Calculated properties

According to r²SCAN, BaAgO2 (space group P4/mmm) has a heat of formation of -1.63 eV/atom.
At the r²SCAN level, a neutral O vacancy in CrRe2O8 (space group P-3m1) shows a change in net magnetic moment per vacancy of 0.00 μ_B.
According to r²SCAN, LiZr2N3 (space group Cmcm) has a heat of formation of -1.59 eV/atom.
According to HSE06, Nb2CaO4 (space group #57) has an average volume per atom of 12.4 Å3/atom. Measurements on it find a volume of 12.55 Å³/atom (diffraction).
At the G0W0 from r2SCAN level, InZnAsTe (space group #31) (start: r²SCAN) shows a lowest direct Eg^QP (G0W0 from r2SCAN) of 1.32 eV and an Eg,dir − Eg (G0W0 on r2SCAN) of 0.00 eV.
At the r2SCAN+rVV10 level, Cd3Te2S (space group #9) shows a ρ of 5.56 g/cm^3, a ΔE vs. competing phases of 18 meV/atom and an energy of cohesion of 2.60 eV/atom.
At the HSE06 level, Li5SbO5 (space group #12) shows a calculated smallest valence-to-conduction band separation at the same k-point of 5.09 eV and a calculated SOC-corrected band gap of 4.73 eV.
According to r2SCAN+rVV10, Nb2Te2Se (space group #11) has a magnetic moment of 0.00 μB per atom.
At the RPBE level, the IrLaSi3 (100) surface (space group #107) (remark: on (100), nearest to Ir) shows an activation barrier Ea for dissociating gaseous H2 on the surface, calculated with the RPBE functional of 0.19 eV, a H2 dissociation TS energy (RPBE) of 0.19 eV and an E_ads(dissociated H2, adjacent fragments, RPBE) of -0.36 eV.
At the r2SCAN+U level, Co9Cu3O16 (space group #21) shows a bulk modulus B of 212 GPa.
According to r²SCAN, V2SrO5 (space group #59) has a bulk modulus B of 71 GPa.
At the r²SCAN level, the (110) surface of HfZrRu2 (space group Fm-3m) shows a r²SCAN adsorption energy of F of -2.32 eV.
At the r2SCAN+rVV10 level, TcSn7Zn8Cu8Ag8Se32 (space group #5) shows an average volume per atom of 24.1 Å3/atom.
At the PET-MAD, on structures that it relaxed and DFT didn't level, the Pt3Sc2Si5 (010) surface (space group #36) (remark: on (010), with the saddle 0.24 eV below the gas) shows a dissociative adsorption barrier of gas-phase H2S (MLIP, on MLIP-relaxed structures) of 0.00 eV.
According to r2SCAN+rVV10, PtRb2Te2 (space group #71) has an average volume per atom of 34.3 Å3/atom.
At the r2SCAN with independent particles and r2SCANh's gap, where absorption reaches 1 per μm level, Li3TlNb8O22 (space group P1) (gap: own, wavelength: 589, thickness: 500) (remark: by direct transitions alone, 0.14 eV above the indirect gap) shows an absorption onset (α = 1 μm⁻¹) of 3.33 eV.
According to r2SCAN+rVV10, Sn3Se4 (space group #166) has a magnetic moment of 0.00 μB per atom.
According to r²SCAN, Cu30Si2H (space group #123) (non-spin-polarized) has an average volume per atom of 11.2 Å3/atom.
At the PBEsol level, Ca5Ni2Sb (space group I4/mcm) shows a bulk modulus B of 39 GPa.
At the r2SCANh level, chalcopyrite zinc tin arsenide shows a heat of formation of -0.28 eV/atom. Experiment gives it a formation enthalpy of -58.6 kJ/mol.
At the r²SCAN level, silver gallium oxide (AgGaO2) (space group #122) shows an average volume per atom of 13.5 Å3/atom. Experimentally, AgGaO2 (Pna21) has a volume of 13.59 Å³/atom (293 K, diffraction).
According to r2SCAN+rVV10, thortveitite (scandium disilicate) has a heat of formation of -3.49 eV/atom.
At the r2SCAN+rVV10, averaged at 300 K level, Be2CdS3 (space group #43) shows an avg. mh* of 0.95 mₑ.
According to r2SCAN+rVV10, NiAs-type BaO (space group P63/mmc) has an average volume per atom of 20.2 Å3/atom.